r2SCAN+rVV10 gives Li2ReBr6 [R-3] (remark: not the ground state) a theoretical band gap of 1.6 eV.

HSE gives In<sub>7</sub>P<sub>4</sub>As<sub>3</sub> [R3m] a theoretical band gap of 0.9 eV.

optPBE-vdW predicts that Cu<sub>2</sub>Ti<sub>3</sub> [I4/mmm] (under 2 GPa) has a theoretical band gap of 0.0 eV.

HSE gives Y<sub>3</sub>InSc<sub>2</sub>N<sub>6</sub> [P-3m1] a theoretical band gap of 1.5 eV.

GW (G0W0 from PBEsol) gives Ag2ZnSiS2Te2 [C2] a theoretical band gap of 1.4 eV.

HSE gives ZrTl<sub>2</sub>Br<sub>6</sub> [C2/m] a theoretical band gap of 3.6 eV.

HISS gives Mg4TeSe3 [Pm-3m] (+2% biaxial strain in the (111) plane) a theoretical band gap of 2.2 eV.

As measured, Co2KAs2 (I4/mmm) has a band gap of 0 eV (a metal, no gap). HSE gives Co<sub>2</sub>KAs<sub>2</sub> [I4/mmm] a theoretical band gap of 0.0 eV.

GGA-PBEsol gives Al<sub>6</sub>CuPdBa<sub>2</sub> [R-3m] a theoretical band gap of 0.0 eV.

revPBE0 predicts that PdSrH<sub>6</sub> [R-3m] has a theoretical band gap of 3.5 eV.

HISS predicts that In<sub>7</sub>N<sub>2</sub>P<sub>4</sub>As [R3m] (-1.5% strain applied along the [11-20] axis) has a theoretical band gap of 0.0 eV.

As measured, PbSe0.5Te0.5 (alloy, Fm-3m) has a band gap of 0.3 eV (300 K, optical gap). HSE gives ordered PbSe<sub>0.5</sub>Te<sub>0.5</sub> [Pmmn] a theoretical band gap of 0.4 eV.

HSE gives In2SSe2 [Imm2] a theoretical band gap of 1.8 eV.

r²SCAN gives AlGa<sub>2</sub>PAs<sub>2</sub> [P3m1] (under 2 GPa) a theoretical band gap of 1.5 eV.

Experimentally, Ir (Fm-3m) has a band gap of 0 eV (a metal, no gap). HISS predicts that Ir [I4/mmm] has a theoretical band gap of 0.0 eV.

AM05 predicts that ordered In<sub>0.75</sub>Al<sub>0.25</sub>P<sub>0.5</sub>As<sub>0.5</sub> [Cm] has a theoretical band gap of 0.5 eV.

HISS predicts that CuAgBa<sub>2</sub> [R3m] ((11-20) plane strained biaxially by -3%, remaining dimensions unchanged) has a theoretical band gap of 0.0 eV.

GAM gives CsRb3O4 [C2] a theoretical band gap of 1.9 eV.

HSE predicts that SnGeTe<sub>3</sub> [R-3] has a theoretical band gap of 0.0 eV.

r²SCAN predicts that BaAu [P63/mmc] has a theoretical band gap of 0.0 eV.

HISS predicts that Pd<sub>2</sub>Ge [P4/nmm] has a theoretical band gap of 0.0 eV.

GW (G0W0 from r2SCAN) predicts that ordered W<sub>0.25</sub>Mo<sub>0.75</sub>S<sub>0.25</sub>Se<sub>1.75</sub> [P3m1] has a theoretical band gap of 1.1 eV.

GGA-PBEsol predicts that ordered Ba<sub>0.5</sub>Sr<sub>0.5</sub>Te [R3m] has a theoretical band gap of 1.6 eV.

HSEsol gives BeK<sub>2</sub>O<sub>2</sub> [I4/mmm] a theoretical band gap of 4.2 eV.

HSE gives BeCaF<sub>4</sub> [I4<sub>1</sub>/a] (+3.6% shear, axes [110] and [001]) a theoretical band gap of 10.3 eV.

GGA-PBEsol gives CuAu-ordered GaAlAs2 [P-4m2] a theoretical band gap of 1.0 eV.

DD-RSH-CAM gives Ca<sub>4</sub>GeTe<sub>5</sub> [I4/mmm] a theoretical band gap of 1.5 eV.

HSEsol gives Li2Tl2STe3 [C2] a theoretical band gap of 1.4 eV.

DD-PBE0 predicts that Ti2Ru3Bi2 [R3m] (on the lattice of Ti2Ru3Sb2) has a theoretical band gap of 0.5 eV.

When CdSiAs2 (I-42d) is measured, the band gap is 1.6 eV. LDA gives chalcopyrite CdSiAs<sub>2</sub> [I-42d] a theoretical band gap of 0.6 eV.

HSE gives PdRb<sub>2</sub>F<sub>5</sub> [P4/mmm] a theoretical band gap of 0.0 eV.

mBJ predicts that MgB2SeS3 [Cm] (+1.5% biaxial strain in the (100) plane) has a theoretical band gap of 2.9 eV.